DFT results

Within r²SCAN+SOC, the (101) surface of MgZr5Zn4 (P4/mmm) (13.0 Å film) is found to have a computed band gap of 0.00 eV.

Within PET-OMat-S (machine-learned potential), Zn₅AuPd₄ (P4/mmm) is found to have a shear modulus (Hill average) of 37.84 GPa, a Young's modulus (Hill average) of 103.5 GPa, an elastic constant C11 of 177.1 GPa, an elastic constant C12 of 96.75 GPa, an elastic constant C13 of 120.8 GPa and an elastic constant C33 of 145.1 GPa.

Within PET-OMat-S (machine-learned potential), CrWV₃ (C2/m) is found to have a lowest optical phonon at the zone centre (negative if imaginary) of 94.06 cm⁻¹.

Within DFT-LDA, AlCoTi (Cmcm) (remark: doubtful: it includes the strain energy of another functional's geometry) is found to have a formation energy of -0.53 eV/atom.

A neutral Te-site vacancy (V_Te) in Mo₂SSe₂Te (P3m1) (24-atom cell) was studied in GW (G₀W₀@r²SCAN), where its computed widest gap near the Fermi level equals 0.765 eV and its computed gap between filled and empty levels equals 0.765 eV.

A Mo-for-Nb substitution (Mo_Nb) in NiNb₂ (I4/mcm) (1 in 16) was studied in mBEEF (remark: doubtful: it includes the strain energy of another functional's geometry), where its substitution energy equals 0.35 eV.

Within MACE-MPA-0 (machine-learned potential), the (0001) surface of MoRu2 (P63/mmc) (6.5 Å film) is found to have a surface energy of 2.05 J/m2.

A neutral Ag-site vacancy (V_Ag) (site 2 of 2) in ZrAg₂K₂Te₄ (C2) (36-atom cell) was studied in r2SCAN meta-GGA, where its mean outward shift of the defect site's first shell of neighbours equals -0.040 Å and its largest shift of a host atom equals 0.086 Å.

Bi2SSe2 (R3m) was studied in MACE-MPA-0+D3(BJ) (machine-learned potential), where its volume equals 27.3 Å³/atom.

B19 PdTi was studied in EAM (force field), where its volume equals 16.6 Å³/atom. Experiment gives PdTi (Pm-3m) a volume of 16.08 Å³/atom (diffraction).

Within HISS, the (100) facet of TiZrAs₂Te₂ (Imm2) (5.4 Å film) is found to have a work function of 4.17 eV.

A Bi-for-Hg substitution (Bi_Hg) in Hg₂MgSSe₂ (Cmc2₁) (1 in 12) was studied in r²SCAN+D3(BJ) (remark: doubtful), where its substitution energy equals 1.03 eV.

Within WC, a neutral Nb vacancy (4-fold site) in Nb5Si2P (Fmmm) (32-atom cell, from the pure elements) (remark: doubtful: it includes the strain energy of another functional's geometry) is found to have a formation energy of 2.06 eV.

Within MS-B86bl, a sheet of Cr₂Se₂ClI (Pmm2) (2 layers) is found to have a net magnetic moment of 1.00 μB/atom.

Within HSE06 hybrid DFT, the (110) facet of HgMgSe₂ (I4̄2d) (6.4 Å film) is found to have an electron affinity of 3.82 eV.

Within r2SCAN meta-GGA, NiTiP (Pnma) is found to have a volume of 12.3 Å³/atom.

Within DFT-LDA, the (101) surface of LiBiF4 (I41/a) (14.3 Å film) is found to have an electron affinity of 2.19 eV.

Within r²SCAN+rVV10, a neutral F-site vacancy (V_F) (site 1 of 6) in Rh₂BaF₁₂ (P1̄) (30-atom cell) is found to have a net spin moment of the cell of 7 μB and a largest spin moment on one atom of 1.044 μB.

Within DFT (PBEsol), the (100) facet of GaZn₃Cu (Cmcm) (4.3 Å film) is found to have a density of states within about 0.2 eV of the Fermi level of 0.380 states/eV per atom.

The (001) facet of MnP-type FeAs (11.8 Å film) was studied in BEEF-vdW (remark: not the ground state), where its work function equals 5.01 eV.

A sheet of 3R-WS2 (R3m) (2 layers) was studied in rev-vdW-DF2, where its cleavage energy equals 0.39 J/m2.

A neutral Co-site vacancy (V_Co) in Co₂CaAs₂ (I4/mmm) (25-atom cell) was studied in r2SCAN meta-GGA, where its mean outward shift of the defect site's first shell of neighbours equals -0.081 Å and its largest shift of a host atom equals 0.085 Å.

A neutral In-site vacancy (V_In) (6-fold site) in In₃Cs (F222) (24-atom cell, In-rich) was studied in DFT-LDA (remark: doubtful: it includes the strain energy of another functional's geometry), where its formation energy equals 1.25 eV.

Within DFT (PBEsol), SnPb₂S₂Se (Pm) is found to have a computed gap between filled and empty levels of 0.017 eV.

The (010) facet of AlIrLa (Pnma) (6.4 Å film) was studied in DFT (PBEsol), where its density of states within about 0.2 eV of the Fermi level equals 0.601 states/eV per atom.

A (10-10) film of AuCaSb (about 8 Å thick, with Ag for the outermost Au) was studied in r2SCAN meta-GGA, where its ionization energy equals 4.10 eV.

A neutral Si-on-Cu antisite (Si_Cu) in CuRh₂Si (P4/mmm) (32-atom cell, from the pure elements) was studied in DFT (PBEsol), where its formation energy equals -1.85 eV.

A neutral Sn-on-Pd antisite (Sn_Pd) in SnPd₆Ba₂P (R3̄m) (30-atom cell, from the pure elements) was studied in PET-OMAD-S (machine-learned potential), where its formation energy equals 0.56 eV.

Within DFT (PBEsol), a neutral Fe-on-Zn antisite (Fe_Zn) in Zn₂Ni₉Fe (P4/mmm) (48-atom cell) is found to have a density of states within about 0.4 eV of the Fermi level of 0.979 states/eV per atom, a spin polarisation near the Fermi level of -35.98 %, a net spin moment of the cell of 28.95 μB and a largest spin moment on one atom of 2.716 μB.

A neutral Al-site vacancy (V_Al) (site 3 of 3) in Al₃InSc₃N₇ (Cm) (42-atom cell) was studied in OFR2 (remark: doubtful: the moment doesn't fit the electron count, so bands are partly filled on this k-mesh), where its net spin moment of the cell equals 2.085 μB and its largest spin moment on one atom equals 0.251 μB.

Within DFT-LDA, the (101̄1) facet of Ca₄S₃ (R3̄m) (6.8 Å film) is found to have a computed band gap of 0.00 eV.

Within HISS, the (001) facet of NbRhO₄ (P2/c) (12.8 Å film) is found to have an ionization energy of 7.60 eV.